First-principles data

1. Mg2Fe3RhO8 in R-3m: r2SCAN+U largest atomic moment 4.02 μB, magnetisation 0.00 T, lead of parallel spins over the best other order -3 meV per magnetic atom [experiment: MgRh0.5Fe1.5O4 (alloy, spinel, Fd-3m): saturation moment per atom = 0.133 μB (polycrystal)]
2. hexagonal Co$_{2}$B in #180: r2SCAN largest atomic moment 1.47 μB, magnetisation 1.23 T, size of the spin polarisation at Fermi level 72 %, lead of parallel spins over the best other order 65 meV per magnetic atom [experiment: Co2B (I4/mcm): saturation moment per atom = 0.507 μB (printed per 3d atom); Co2B (tetragonal CuAl2-type, I4/mcm): ordered moment = 0.8 μB (for Co)]
3. GdTi(BO3)2 in P-1: r2SCAN+U (remark: the magnetic order is undecided) largest atomic moment 6.87 μB, magnetisation 0.00 T, lead of parallel spins over the best other order -2 meV per magnetic atom
4. tetragonal Ca$_{14}$YRuO$_{4}$(O$_{2}$)$_{14}$ in #119: r2SCAN (remark: the magnetic order is undecided) largest atomic moment 1.30 μB, magnetisation 0.06 T, lead of parallel spins over the best other order 0.0 meV per magnetic atom
5. VSb2I2 in P-3m1: r2SCAN+rVV10 largest atomic moment 2.66 μB, magnetisation 0.00 T, lead of parallel spins over the best other order -6 meV per magnetic atom
6. hexagonal KSc$_{5}$O$_{2}$ in #187: r2SCAN (remark: the magnetic order is undecided) largest atomic moment 0.55 μB, magnetisation 0.06 T, size of the spin polarisation at Fermi level 16 %, lead of parallel spins over the best other order -15 meV per magnetic atom
7. orthorhombic IrO$_{3}$ in #52: r2SCAN (remark: the magnetic order is undecided) largest atomic moment 0.36 μB, magnetisation 0.00 T, lead of parallel spins over the best other order -3 meV per magnetic atom
8. monoclinic GdAs$_{31}$Te$_{16}$Se$_{32}$ in #8: r2SCAN+rVV10 (remark: the magnetic order is undecided) largest atomic moment 7.01 μB, magnetisation 0.04 T, lead of parallel spins over the best other order 0.0 meV per magnetic atom
9. calcite-type CrBO$_{3}$: r2SCAN largest atomic moment 2.44 μB, magnetisation 0.00 T, lead of parallel spins over the best other order -3 meV per magnetic atom
10. SrCuMg30O32 in P4/mmm: r2SCAN+U largest atomic moment 0.70 μB, magnetisation 0.00 T, lead of parallel spins over the best other order -3 meV per magnetic atom
11. Fe5Zn in P4/mmm: r2SCAN largest atomic moment 2.86 μB, magnetisation 2.13 T, size of the spin polarisation at Fermi level 45 %, lead of parallel spins over the best other order 38 meV per magnetic atom
12. Ni6IrCu in Cmmm: r2SCAN largest atomic moment 0.87 μB, magnetisation 0.59 T, size of the spin polarisation at Fermi level 57 %, lead of parallel spins over the best other order 21 meV per magnetic atom